Computed values

Formula; Symmetry; Case; Functional; Remark; Result; measured
antifluorite Mg2Pb; -; -; PW91; -; electronic density of states near the Fermi level (within about 0.2 eV) 0.091 states/eV per atom; -
Pb4As2S5Te2; R-3m, #166; -; rev-vdW-DF2; -; average volume per atom 26.1 Å3/atom; -
Zr3SiO8; P-43m, #215; -; GLLB-SC; -; electron effective mass 3.45 m_0; -
BiSbTe3; -; 2D form; DFT (PBEsol); -; VBM depth below vacuum 5.15 eV; -
Ag2Ge2O3; R-3m; -; DFT (PBEsol); -; average volume per atom 14.2 Å3/atom; -
ZnVAsO6; Cm; -; revTPSS; -; computed band gap 2.29 eV; -
ordered Mg0.6Zn0.4S; Immm, #71; -; DFT (PBEsol); -; heat of formation -1.10 eV per atom; -
ZnCl2; -; 2D form; PET-MAD-S 1.6 (machine-learned potential); -; frequency of the lowest Γ-point optical mode (negative values denote imaginary frequencies) 121.4 cm-1; -
ordered Ga0.5Al0.5As; Cm, #8; +1.6% uniaxial strain along [100], other dimensions held; MACE-MPA-0+D3(BJ) (machine-learned potential); -; "strain energy 2.605 meV atom⁻¹; uniaxial stress (tension positive) 2.259 GPa"; -
cubic CaVO3; Pm-3m; -; DFT (r2SCAN); -; "electronic density of states near the Fermi level (within about 0.2 eV) 0.285 states/eV per atom; spin polarization near the Fermi level 81.81 %"; -
Mn3NiSb3As5; Pm; -; PET-OMat-S (machine-learned potential); not the ground state; K0 117 GPa; -
Mg2GeSiN4; Pc; -; SevenNet-l3i5 (machine-learned potential); -; heat of formation -0.91 eV per atom; -
ZnCuSn2O6; Cm, #8; -; PW91; doubtful: it includes the strain energy of another functional's geometry; heat of formation -1.27 eV per atom; -
hcp Ag; -; -0.5% uniaxial strain along [0001]; SCC-DFTB (tight binding); -; average volume per atom 19.3 Å3/atom; unstrained Ag (P63/mmc): volume = 17.81 Å³/atom (diffraction)
TaNbMo2P4; Pmm2, #25; -; MACE-MPA-0 (machine-learned potential); without LO-TO splitting; highest-frequency Γ mode without LO–TO splitting 281 cm-1; -
HfPtSe4; C2/m, #12; +1% biaxial strain in the (100) plane; r2SCAN+rVV10; -; average volume per atom 24.1 Å3/atom; -